How well do first-principles methods describe C6H18CaN2O7 (C2/c)?

Volume
- calculated, r2SCAN+rVV10: 8.34 Å³/atom
- expt.: 8.73 Å³/atom (213 K, diffraction)